First-principles data

CTe₂ [No. 136]
functional: r2SCAN+D3(BJ)
unit-cell edge length a: 5.994 Å
cell parameter along the c axis: 6.075 Å
density: 4.065 g cm⁻³
mean distance to the closest neighbouring atom: 1.900 Å

Au₂Si [No. 225]
functional: r²SCAN
unit-cell edge length a: 5.984 Å
density: 13.08 g cm⁻³
mean distance to the closest neighbouring atom: 2.591 Å

SbNS₂Cl₆ [No. 71]
functional: HSE06+D3
unit-cell edge length a: 7.167 Å
lattice constant b: 8.039 Å
cell parameter along the c axis: 9.499 Å
density: 2.504 g cm⁻³
mean distance to the closest neighbouring atom: 2.106 Å
shortest Sb–neighbor distance in the first coordination shell: 2.368 Å
experiment: a = 7.07, b = 7.976, c = 9.299 Å (diffraction, on the paper's own axes)

Cu₃As₂O₈ [No. 2], uniaxial strain ε = -1.5% along [100]
functional: HSE06
remark: not the ground state
unit-cell edge length a: 4.998 Å
lattice constant b: 5.639 Å
cell parameter along the c axis: 6.390 Å
density: 4.901 g cm⁻³
mean distance to the closest neighbouring atom: 1.736 Å
shortest As–neighbor distance in the first coordination shell: 1.656 Å
experiment: unstrained Cu3As2O8 (lammerite, P21/c): density 5.18 g/cm³

Ga₂Al₃N₅ [No. 139]
functional: HSE06
unit-cell edge length a: 2.906 Å
cell parameter along the c axis: 20.57 Å
density: 5.554 g cm⁻³
mean distance to the closest neighbouring atom: 2.032 Å

C3H3N3S3 [P-1]
functional: r2SCAN+D3(BJ)
unit-cell edge length a: 6.903 Å
lattice constant b: 8.803 Å
cell parameter along the c axis: 11.32 Å
density: 1.833 g cm⁻³
mean distance to the closest neighbouring atom: 1.265 Å
shortest H–neighbor distance in the first coordination shell: 1.022 Å
experiment: a = 6.969, b = 8.807, c = 11.356 Å (single crystal, 173 K, single-crystal X-ray diffraction, on the paper's own axes)

Mg3Hg4Se2Te5 [R3m]
functional: HSE06
unit-cell edge length a: 4.524 Å
cell parameter along the c axis: 77.08 Å
density: 6.095 g cm⁻³
mean distance to the closest neighbouring atom: 2.737 Å
shortest Mg–neighbor distance in the first coordination shell: 2.583 Å
distance from magnesium to the furthest atom in its first coordination sphere: 2.809 Å

C14H4S12 [P-1]
functional: r2SCAN+D3(BJ)
unit-cell edge length a: 6.160 Å
lattice constant b: 6.380 Å
cell parameter along the c axis: 12.19 Å
density: 2.035 g cm⁻³
mean distance to the closest neighbouring atom: 1.437 Å